Simulation summary

According to r²SCAN, NdZnPO (R-3m) (remark: 4f moments left out) has a net magnetization of 0.00 μ_B/atom. Measurements on NdZnPO (R-3m) find a saturation moment per atom of 0.42 μB (trigonal rhombohedral bilayer triangular lattice, single crystal, in a saturating field, magnetization). At the r²SCAN level, Fe3Ce4B6 (R-3m, #166) shows a net magnetization of 0.00 μ_B/atom. At the r²SCAN level, TlIr2Mn4Te2 (I4/mmm, #139) shows a net magnetization of 0.00 μ_B/atom. According to r²SCAN, ZnNiMn (P4/mmm, #123) has a net magnetization of 0.00 μ_B/atom. According to r²SCAN, OsTiP (P-62m, #189) has a net magnetization of 0.00 μ_B/atom. According to GGA-PBE, Sn3Fe2Cr3 (P6_3/mmc, #194) has a net magnetization of 0.00 μ_B/atom. At the r2SCAN+U level, Fe3CoO6 (C2, #5) shows a net magnetization of 0.00 μ_B/atom. According to r²SCAN, FeBaON (P2_1, #4) has a net magnetization of 0.00 μ_B/atom. At the r2SCAN+U level, CoKO2 (I-42d, #122) shows a net magnetization of 0.00 μ_B/atom. At the r²SCAN level, ZnPt(CN)4 (zinc tetracyanoplatinate) (P4_2/mcm, #132) shows a net magnetization of 0.00 μ_B/atom. At the r²SCAN level, Ni2Cu3La2O8 (I4/mmm, #139) (remark: the magnetic order is undecided) shows a net magnetization of 0.04 μ_B/atom. According to r²SCAN, Mn2YLiSi2 (P4mm, #99) has a net magnetization of 0.00 μ_B/atom. According to r²SCAN, NiMn2Te (Cmme, #67) has a net magnetization of 0.00 μ_B/atom. At the r²SCAN level, MnLaSiF (P4/nbm, #125) shows a net magnetization of 0.00 μ_B/atom. At the r²SCAN level, calcite-type aluminum orthoborate shows a net magnetization of 0.00 μ_B/atom. According to HSE06, La2Mn2O3Se2 (I4/mmm) has a net magnetization of 0.00 μ_B/atom. According to r²SCAN, MoRbCs2O3F3 (R3m, #160) has a net magnetization of 0.00 μ_B/atom. According to r²SCAN, Ni7Cu2O9 (I4/mmm, #139) has a net magnetization of 0.00 μ_B/atom. According to r²SCAN, MnNiN (P4/mmm, #123) has a net magnetization of 0.00 μ_B/atom. According to r2SCAN+U, NiCrO3 (R32) has a net magnetization of 0.80 μ_B/atom. At the r²SCAN level, CrMn6O7 (I-4m2, #119) shows a net magnetization of 0.00 μ_B/atom. According to r2SCAN+U, CsFeF4 (P4/mmm) has a net magnetization of 0.00 μ_B/atom. At the r²SCAN level, Mn4Ru2PbTe2 (I4/mmm) shows a net magnetization of 0.00 μ_B/atom. According to r²SCAN, Fe2LaBaO6 (Fm-3m, #225) has a net magnetization of 0.00 μ_B/atom. At the r²SCAN level, β-nickel monoaluminide shows a net magnetization of 0.00 μ_B/atom. According to r²SCAN, Fe2CsAsSe (I4mm, #107) has a net magnetization of 0.00 μ_B/atom. At the r²SCAN level, Mn2ThSi2 (I4/mmm, #139) shows a net magnetization of 0.00 μ_B/atom. At the r²SCAN level, Mo2Ag6O7ClF3 (P3m1, #156) shows a net magnetization of 0.00 μ_B/atom. According to r²SCAN, SrRbAs (P4/nmm, #129) has a net magnetization of 0.00 μ_B/atom. At the r²SCAN level, Mn3SiH (P4mm, #99) shows a net magnetization of 0.00 μ_B/atom. According to r²SCAN, LaCoO4B (Pm, #6) has a net magnetization of 0.00 μ_B/atom. At the r²SCAN level, YSeF (yttrium fluoroselenide) (P4/nmm, #129) shows a net magnetization of 0.00 μ_B/atom.